First-principles data

PBE0 run on 1T-SnSSe, (0001) plane strained biaxially by +1% finished: theoretical smallest direct gap = 2.329 eV
PBE0 run on ScZnAlC2 (#115), P = 4.5 GPa finished: theoretical smallest direct gap = 2.136 eV
PBE run on BaCaSn2O6 (#44) finished: theoretical smallest direct gap = 1.516 eV
PBE run on BiSbS3, two-dimensional structure, +0.75% in-plane uniaxial strain perpendicular to the shortest lattice vector finished: theoretical smallest direct gap = 1.251 eV
r²SCAN run on tetragonal ZrOS (P4/nmm), -3.6% biaxial strain in the (110) plane, other dimensions held finished: theoretical smallest direct gap = 0.917 eV
HSEsol run on sodium lanthanum titanate (NaLaTi2O6) (#25), P = 10 GPa finished: theoretical smallest direct gap = 3.760 eV
PBEsol+D3(BJ) run on strontium dihydride (SrH2) (#62), with the lattice vectors of BaH2 finished: theoretical smallest direct gap = 3.793 eV
HSEsol run on Sr2ZrTiO6 (#225) finished: theoretical smallest direct gap = 3.813 eV
PBEsol+U run on HfSn3O8 (#10) finished: theoretical smallest direct gap = 1.316 eV
PBEsol run on ordered AlAs0.5Sb0.5 (#156) finished: theoretical smallest direct gap = 0.381 eV
B3LYP run on ordered In0.5Ga1.5O3 (#8), (010) plane strained biaxially by -2% finished: theoretical smallest direct gap = 3.827 eV; vs measured: In0.5Ga1.5O3 (alloy, monoclinic beta-Ga2O3 type (dominant), C2/m): band gap = 4.55 eV (film)
GW (G0W0@PBE) run on lead monosulfide (PbS) (#225), with the lattice vectors of PbSe finished: theoretical smallest direct gap = 1.098 eV; vs measured: unstrained PbS (rocksalt, Fm-3m): smallest direct gap = 0.41 eV (300 K)